First-principles data

At the hybrid DFT (HSE06) level, Ta₂W₄Mo (No. 166) (+0.8% axial strain in the [0001] direction) shows a density of states within about 0.2 eV of the Fermi energy of 0.283 states/eV per atom, a strain energy Es of 0.957 meV per atom and an axial stress under uniaxial loading (tensile positive) of 2.118 GPa.
According to DFT (PBEsol), calcium silicon nitride (No. 122) has a volume per atom of 12 Å3/atom. As measured, CaSiN2 (Pbca) has a volume of 12.11 Å³/atom (150 K, diffraction).
At the PBEsol+D3 level, NaSbTe2 (R3m) (remark: doubtful: it includes the strain energy of another functional's geometry) shows a formation energy from the elements of -0.4 eV per atom.
According to DFT (r2SCAN), Cs₂K₂Mg₄Sb₃As (No. 107) has a formation energy from the elements of -0.7 eV per atom.
At the DFT (PBEsol) level, MgB (No. 166) shows a volume per atom of 13 Å3/atom.
At the MACE-MPA-0 (machine-learned potential) level, ilmenite-type ZnGeO3 (R-3) shows a formation energy from the elements of -1.7 eV per atom.
According to r²SCAN+D3(BJ), TaWSe3S (Pm) has a lattice constant a of 5.804 Å, a b-axis lattice constant of 3.347 Å, a lattice parameter c of 6.604 Å, a density ρ of 8.564 g/cm^3, a mean NN distance of 2.489 Å and a β (conventional cell) of 106.7 °.
At the DFT (r2SCAN) level, In₃BN₂P₂ (No. 115) (biaxial ε∥ = +1.5%, (001) plane) shows a volume per atom of 17 Å3/atom.
According to r²SCAN+rVV10, MgGeP₂O₈ (No. 12) (remark: doubtful) has a harmonic average of the effective mass of holes over crystal directions of 1.816 m_e.
At the hybrid DFT (HSE06) level, Sr₂RuHgO₆ (No. 12) shows a formation energy from the elements of -1.5 eV per atom.
According to TM, YZrP₂ (No. 166) has a formation energy from the elements of -1.6 eV per atom.
According to DFT (PBEsol), vacancy-ordered double perovskite cesium hafnium bromide (remark: without LO-TO splitting) has a top zone-centre optical mode of 198 1/cm.
According to DFT (LDA), 1T-hafnium diselenide (applied [11̄00]–[0001] shear of +4.5%) has a strain energy Es of 2.247 meV per atom and a shear stress τ of 0.644 GPa.
At the MACE-MPA-0 (machine-learned potential) level, AuCu₅Al₂ (No. 139) shows a minimum optical phonon frequency ω_min at the Γ point (imaginary modes negative) of 72.61 1/cm.
At the PET-OMAD-S (machine-learned potential) level, La₃Au₃Bi₂SbH₃ (No. 146) shows a minimum optical phonon frequency ω_min at the Γ point (imaginary modes negative) of 35.64 1/cm.
According to DFT (PBEsol), Mo₅RhAl₂ (No. 115) (remark: without LO-TO splitting) has a top zone-centre optical mode of 363 1/cm.